{"formula": "ZrSnS4", "case": "atomically thin sheet", "xc": "GGA-PBEsol", "computed smallest valence-to-conduction band gap at the same k-point [eV]": 0.854}
{"formula": "cubic PbAsO3", "sg": "Fm-3m", "case": "at 8 GPa", "xc": "MACE-MPA-0 (machine-learned potential)", "remark": "without LO-TO splitting", "highest-frequency Γ mode without LO–TO splitting [cm⁻¹]": 507}
{"formula": "SnPtS4", "case": "sheet, +1% biaxial strain in its plane", "xc": "DFT-LDA", "E_vac − E_CBM [eV]": 5.19}
{"formula": "CsCl-type CaTl", "case": "shear strain of +2.25% between the [001] and [110] directions", "xc": "GGA-PBE", "remark": "without LO-TO splitting", "highest-frequency Γ mode without LO–TO splitting [cm⁻¹]": 130}
{"formula": "MnNiP", "sg": "P-62m", "case": "-1.6% biaxial strain in the (0001) plane", "xc": "GGA-PBE", "mean atomic volume [A^3/atom]": 11.2}
{"formula": "orthorhombic MgHfTiO5", "sg": "Amm2", "xc": "GGA-PBEsol", "lattice parameter a [Å]": 10.18, "unit cell dimension b [Å]": 3.856, "lattice constant c [Å]": 9.995, "mass density [g/cm3]": 5.596, "mean nearest-neighbour distance [Å]": 1.953, "minimum first-shell distance around Ti [Å]": 1.800}
{"formula": "trigonal Co5Ni2Cu", "sg": "P3m1", "xc": "PET-OMat-S (machine-learned potential)", "remark": "without LO-TO splitting", "highest-frequency Γ mode without LO–TO splitting [cm⁻¹]": 283}
{"formula": "tetragonal AgAl2S4", "sg": "I4/mmm", "xc": "PET-OMat-S (machine-learned potential)", "mean atomic volume [A^3/atom]": 21.7}
{"formula": "orthorhombic Hf2TaNbN4", "sg": "Pmm2", "xc": "GGA-PBEsol", "mass density [g/cm3]": 13.08, "mean nearest-neighbour distance [Å]": 2.207, "lattice parameter a [Å]": 3.032, "unit cell dimension b [Å]": 5.463, "lattice constant c [Å]": 5.266}
{"formula": "orthorhombic Sr2HfZrO6", "sg": "Pmm2", "case": "at 3 GPa", "xc": "PET-OMat-S (machine-learned potential)", "mean atomic volume [A^3/atom]": 14.1}
{"formula": "monoclinic Pb2GeSi", "sg": "C2/m", "case": "keeping the Sn2GeSi lattice", "xc": "r²SCAN", "mean nearest-neighbour distance [Å]": 2.506, "avg. NN distance at the Pb site (4 neighbors) [Å]": 2.736}
{"formula": "rhombohedral Hf3Zr2N5", "sg": "R-3m", "case": "uniaxially strained by -1.5% along [010]", "xc": "GGA-PBE", "N(E) within ~0.2 eV of E_F [states/eV per atom]": 0.316, "ΔE vs. the undeformed cell [meV atom⁻¹]": 3.263, "uniaxial stress (tension positive) [GPa]": -5.530}
{"formula": "orthorhombic Sc3NiC4", "sg": "Immm", "xc": "PW91", "N(E) within ~0.2 eV of E_F [states/eV per atom]": 0.269}
{"formula": "InGa5P2As4", "sg": "Pm", "xc": "GGA-PBEsol", "mean atomic volume [A^3/atom]": 22.7}
{"formula": "ThCr2Si2-type LaCo2P2", "sg": "I4/mmm", "case": "+2% equibiaxial strain in (110)", "xc": "GGA-PBE", "N(E) within ~0.2 eV of E_F [states/eV per atom]": 0.814}
{"formula": "PbSe", "case": "sheet", "xc": "PET-OMat-S (machine-learned potential)", "minimum optical phonon frequency ω_min at the Γ point (imaginary modes negative) [cm⁻¹]": 30.06}
{"formula": "monoclinic EuZnAlP2", "sg": "P21/m", "case": "uniaxially strained by +0.75% along [010]", "xc": "GGA-PBE", "remark": "doubtful", "N(E) within ~0.2 eV of E_F [states/eV per atom]": 0.308, "near-E_F spin polarization [%]": 18.59, "ΔE vs. the undeformed cell [meV atom⁻¹]": 0.186}
{"formula": "SrCa", "sg": "Pmma", "xc": "GGA-PBEsol", "lattice parameter a [Å]": 6.630, "unit cell dimension b [Å]": 4.007, "lattice constant c [Å]": 6.966, "mass density [g/cm3]": 2.292, "mean nearest-neighbour distance [Å]": 3.975, "minimum distance from Ca to any other atom [Å]": 3.975}
{"formula": "monoclinic W2MoSi6", "sg": "C2/m", "case": "-1.5% equibiaxial strain in (001)", "xc": "GGA-PBE", "mean atomic volume [A^3/atom]": 13.3}
{"formula": "trigonal Be4Zn4S7Se", "sg": "P3m1", "xc": "PET-OMat-S (machine-learned potential)", "formation energy [eV atom⁻¹]": -0.86}
{"formula": "monoclinic AlGa3N4", "sg": "Cm", "case": "shear strain of +3% between the [001] and [010] directions", "xc": "PET-MAD-S 1.6 (machine-learned potential)", "ΔE vs. the undeformed cell [meV atom⁻¹]": 3.643, "τ [GPa]": 3.502}
{"formula": "orthorhombic TiVO4", "sg": "Pmc21", "xc": "GGA-PBEsol", "remark": "doubtful: it includes the strain energy of another functional's geometry", "formation energy [eV atom⁻¹]": -2.67}
{"formula": "rock-salt CrN", "xc": "GGA-PBE", "remark": "not the ground state", "c12 [GPa]": 121.3, "c44 [GPa]": 92.07, "largest local magnetic moment (spin contribution) [μB]": 2.382, "Poisson's ratio (Voigt–Reuss–Hill average)": 0.283, "polycrystalline longitudinal elastic wave velocity v_l [km/s]": 7.538, "S-wave velocity of the polycrystalline material [km/s]": 4.149, "expt.": "ordered moment = 2.4 μB (for Cr, in the orthorhombic phase below the Néel point, by neutron diffraction); CrN (Fm-3m): Poisson's ratio = 0.22 (film)"}
{"formula": "α-GeTe", "case": "uniaxially strained by +0.5% along [11-20]", "xc": "GGA-PBEsol", "strain averaged over the two transverse directions [%]": -0.144}
{"formula": "1T-SnSe2", "sg": "P-3m1", "xc": "PBE+D3(BJ)", "G_VRH [GPa]": 19.64, "Young's modulus (Voigt–Reuss–Hill average) [GPa]": 49.51, "c11 [GPa]": 102.6, "c12 [GPa]": 28.31, "c13 [GPa]": 17.99}
{"formula": "thiogallate-type CdAl2S4", "xc": "GGA-PBEsol", "m_e* [m_e]": 0.26}
{"formula": "trigonal CdZnSe2", "sg": "P3m1", "xc": "MACE-MPA-0 (machine-learned potential)", "G_VRH [GPa]": 18.03, "Young's modulus (Voigt–Reuss–Hill average) [GPa]": 47.97, "c11 [GPa]": 70.39, "c12 [GPa]": 37.09, "c13 [GPa]": 29.08, "c33 [GPa]": 93.70}
{"formula": "perovskite CsCdF3", "case": "+1% equibiaxial strain in (111)", "xc": "DFT-LDA", "mean atomic volume [A^3/atom]": 17.1}
{"formula": "Si2N2O", "sg": "Cmc21", "case": "+2% uniaxial strain along [001]", "xc": "PET-OMat-S (machine-learned potential)", "ΔE vs. the undeformed cell [meV atom⁻¹]": 4.844, "uniaxial stress (tension positive) [GPa]": 6.312}
{"formula": "tetragonal TaN", "sg": "I41md", "xc": "GGA-PBEsol", "mean atomic volume [A^3/atom]": 10.7, "expt.": "TaN (P6/mmm): volume = 11.31 Å³/atom (diffraction)"}
{"formula": "diamond (C)", "case": "uniaxially strained by -1% along [110]", "xc": "GGA-PBEsol", "mean atomic volume [A^3/atom]": 5.6, "expt.": "unstrained C (Fd-3m): volume = 5.67 Å³/atom (293 K, diffraction)"}
{"formula": "rhombohedral VFeO3", "sg": "R-3", "xc": "PBE+U", "largest local magnetic moment (spin contribution) [μB]": 4.240}